{"compound": "ordered GeSe0.5Te0.5", "space_group": "R3m, rhombohedral", "system": "-1.5% uniaxial strain along [1-100]", "method": "rVV10", "energy relative to the unstrained structure [meV atom⁻¹]": 0.961, "applied uniaxial stress (σ > 0 for tension) [GPa]": -0.724}
{"compound": "L12 Fe3Ga", "system": "+1% biaxial strain in the (001) plane", "lab value": "unstrained Fe3Ga (Pm-3m): volume = 12.67 Å³/atom (diffraction)", "method": "PET-OMat-S (machine-learned potential)", "volume per atom [A^3/atom]": 12}
{"compound": "Ag2BaCaCd2", "space_group": "P-3m1, trigonal", "method": "HSE06", "frequency of the lowest Γ-point optical mode (negative values denote imaginary frequencies) [1/cm]": 56.42}
{"compound": "chalcostibite CuS2Sb", "space_group": "Pnma, orthorhombic", "system": "-2.4% biaxial strain in the (001) plane, other dimensions held", "method": "HSE06", "frequency of the lowest Γ-point optical mode (negative values denote imaginary frequencies) [1/cm]": 31.24}
{"compound": "Ca4BiSeSI", "space_group": "I-4m2", "method": "PBEsol", "remark": "doubtful", "hole effective mass (harmonic mean over directions) [m_e]": 0.369}
{"compound": "Ag2PSr", "space_group": "I-4m2, tetragonal", "method": "PET-OMat-S (machine-learned potential)", "remark": "without LO-TO splitting", "ω_max(Γ) [1/cm]": 285}
{"compound": "InGaTe2S", "space_group": "Cm", "method": "r2SCAN+D3(BJ)", "formation energy [eV per atom]": -0.5}
{"compound": "AsMg4P2Rb", "space_group": "P4/mmm, tetragonal", "method": "PBEsol", "hole effective mass (harmonic mean over directions) [m_e]": 0.868, "Hill shear modulus [GPa]": 14.61, "modulus of elasticity (Hill average) [GPa]": 37.56, "C11 [GPa]": 86.32, "C12 [GPa]": 13.46}
{"compound": "N2Zr3", "space_group": "R-3m, rhombohedral", "system": "at 4.5 GPa", "method": "HISS", "volume per atom [A^3/atom]": 14}
{"compound": "Cr2MnMo", "space_group": "R-3m, rhombohedral", "method": "SCAN+rVV10", "remark": "doubtful: it includes the strain energy of another functional's geometry", "formation energy [eV per atom]": 0.1}
{"compound": "CuNb3", "space_group": "Cmmm, orthorhombic", "system": "on the lattice of Nb3Pd", "method": "PBEsol", "density of states within about 0.2 eV of the Fermi energy [states/eV per atom]": 0.845, "average vF [10⁵ m/s]": 4.195, "polarization-averaged intraband plasma energy [eV]": 5.804, "(ρλ)_avg over directions [10⁻¹⁶ Ω m²]": 8.175}
{"compound": "CuVZr", "space_group": "Imma, orthorhombic", "method": "HSE06", "calculated E_gap [eV]": 0.0}
{"compound": "Br2FHRb4", "space_group": "P2/m, monoclinic", "method": "r2SCAN", "average electron effective mass [m_e]": 0.97}
{"compound": "C2Sc2Ta", "space_group": "C2/c, monoclinic", "method": "OFR2", "density of states within about 0.2 eV of the Fermi energy [states/eV per atom]": 0.380}
{"compound": "HgS3TeZn3", "space_group": "R3m, rhombohedral", "method": "PBEsol", "formation energy [eV per atom]": -0.5}
{"compound": "CdMg2O3", "space_group": "C2/c, monoclinic", "system": "on the lattice of Mg2ZnO3", "method": "MVS", "calculated E_gap [eV]": 3.1}